When Mn$_2$Al$_3$Si$_3$O$_{11}$(OH)$_3$ in P2$_1$/m is calculated with MS2, the length of lattice vector a is 8.645 Å, the lattice constant b is 5.742 Å, the unit-cell edge length c is 9.689 Å and the unit cell parameter beta is 109.14 degrees.
Experiment gives ZnGeN2 (Pna21) a band gap of 3.2 eV (powder, diffuse reflectance at room temperature). When orthorhombic ZnGeN$_2$ in Pna2$_1$ (single point on the r2SCAN geometry) is calculated with r²SCAN0, the calculated band-gap energy is 4.23 eV.